{"formula": "NpPdCsSe3", "sg": "Cmcm, No. 63", "xc": "r²SCAN+rVV10", "density of states at the Fermi level with spin-orbit coupling [per eV per atom]": 0.42}
{"formula": "Zn2Ir2Cr", "sg": "I4/mmm, No. 139", "xc": "r²SCAN", "largest local spin moment inside an integration sphere [μB]": 2.42}
{"formula": "ZnAu3Pd", "sg": "P-1, No. 2", "xc": "r²SCAN", "C45 [GPa]": 12.4, "C46 [GPa]": -2.4, "C56 [GPa]": -0.6}
{"formula": "Mo5SnO8", "sg": "P21/c, No. 14", "xc": "r²SCAN+U", "energy offset ΔE to the next same-spin valence band [eV]": 0.00}
{"formula": "Bi3O4Cl", "sg": "C2/c, No. 15", "xc": "GW (G0W0@r²SCAN)", "calculated band gap [eV]": 4.01, "experiment": "band gap = 3.16 eV (powder, optical absorption edge)"}
{"formula": "C11H13N3O9Zn", "sg": "P-1, No. 2", "xc": "r²SCAN+rVV10", "B/G": 2.37, "compressional wave velocity [km/s]": 4.29, "S-wave velocity VS [km/s]": 2.23, "Debye sound velocity vD [km/s]": 2.50, "Debye temperature (ΘD) [K]": 352, "minimum lattice thermal conductivity [W/m-K]": 1.1}
{"formula": "MgAu2In2", "sg": "Pmmn", "xc": "r²SCAN", "reflectance trough wavelength [nm]": 490, "reflectivity at the dip [%]": 62}
{"formula": "Al2Pd7Si2", "sg": "Imm2, No. 44", "xc": "r²SCAN", "reflectivity (450 nm) [%]": 49, "reflectivity (550 nm) [%]": 54, "reflectivity (633 nm) [%]": 54, "reflectivity (650 nm) [%]": 54}
{"formula": "Au2Cu9Pd", "sg": "P4/mmm, No. 123", "xc": "r²SCAN", "palladium 4d density of states at the Fermi energy per eV per palladium atom": 0.13, "copper 3d density of states at the Fermi energy per eV per copper atom": 0.076, "gold 5d density of states at the Fermi energy per eV per gold atom": 0.052}
{"formula": "InZn2La2", "sg": "P4/mbm, No. 127", "xc": "r²SCAN", "magnetic moment [μB per atom]": 0.07}
{"formula": "ZnAuSc2", "sg": "Fm-3m, No. 225", "xc": "r²SCAN", "scandium 3d density of states at the Fermi energy per eV per scandium atom": 0.82, "gold 5d density of states at the Fermi energy per eV per gold atom": 0.11, "zinc 3d density of states at the Fermi energy per eV per zinc atom": 0.010}
{"formula": "C18H18ClNO", "sg": "P-1", "xc": "r²SCAN+rVV10", "ΔEf [eV atom⁻¹]": -0.10}
{"formula": "OsLiCl6", "sg": "C2/m, No. 12", "xc": "r²SCAN+rVV10", "mh* (DOS) [m_0]": 3.0, "effective valence band density of states (300 K) [cm⁻³]": 1.3e+20, "energy offset ΔE to the next same-spin valence band [eV]": 0.08}
{"formula": "ZnRh2Fe", "sg": "P4/mmm, No. 123", "xc": "r²SCAN", "ΔEf [eV atom⁻¹]": -0.35}
{"formula": "CaBa2As2", "sg": "P21/c, No. 14", "xc": "r²SCAN+rVV10", "shear modulus of elasticity [GPa]": 13.5, "Young's modulus of elasticity [GPa]": 35.8, "Poisson's ratio σ": 0.32, "mass density [g/cc]": 4.39, "B [GPa]": 33.3, "universal anisotropy factor AU": 0.57}
{"formula": "MnMg15", "sg": "P-6m2, No. 187", "xc": "r²SCAN", "μ_0M_s [T]": 0.13, "spin polarisation P(EF) [%]": -7}